DFT results

When InSnBr3 (R3c) is calculated with r2SCAN+rVV10, the formation energy is -0.8 eV atom⁻¹.
When RbCrCl3 (C2/c) is calculated with PBE+U, the formation energy is -1.8 eV atom⁻¹.
We ran r2SCAN+U on triclinic perovskite bismuth nickel oxide and found that its formation energy is -1.2 eV atom⁻¹.
When rhombohedral V2SCl2 (R3m, No. 160) is calculated with DFT-r2SCAN, the formation energy is -1.6 eV atom⁻¹.
When orthorhombic AlPtCa (Pnma, No. 62) is calculated with DFT-PBE, the formation energy is -1.0 eV atom⁻¹.
When orthorhombic MnCr3Si2B4 (Pmm2, No. 25) is calculated with DFT-PBE, the formation energy is -0.4 eV atom⁻¹.
We ran DFT-r2SCAN on tetragonal WFeBaRaO6 (I-4m2, No. 119) and found that its formation energy is -2.6 eV atom⁻¹.
When rhombohedral Cu10Gd2P7 (R-3m, No. 166) is calculated with DFT-r2SCAN, the formation energy is -0.4 eV atom⁻¹.
We ran DFT-PBEsol on tetragonal AgBaP (I41md, No. 109) and found that its formation energy is -0.8 eV atom⁻¹.
When hexagonal europous fluoride (P-62m, No. 189) is calculated with DFT-r2SCAN, the formation energy is -4.1 eV atom⁻¹. As measured, EuF2 (Fm-3m) has a formation enthalpy of -1188 kJ/mol (298 K, Knudsen effusion with gas dissociation energy).
We ran DFT-r2SCAN on rhombohedral TaScC2 (R-3m, No. 166) and found that its formation energy is -0.8 eV atom⁻¹.
We ran r2SCANh on monoclinic Lu9Tl2Na3K4O18 (C2/m, No. 12) and found that its formation energy is -2.9 eV atom⁻¹.
We ran optB86b-vdW on Pa2Ag (R-3m) and found that its formation energy is 0.1 eV atom⁻¹.
We ran r2SCAN+U on triclinic V2FeSbO8 (P1, No. 1) and found that its formation energy is -2.1 eV atom⁻¹.
We ran DFT-r2SCAN on MnRuIrSb (F-43m) and found that its formation energy is -0.2 eV atom⁻¹.
We ran DFT-r2SCAN on trigonal Al2Bi2Na2O7 (P-3, No. 147) and found that its formation energy is -2.2 eV atom⁻¹.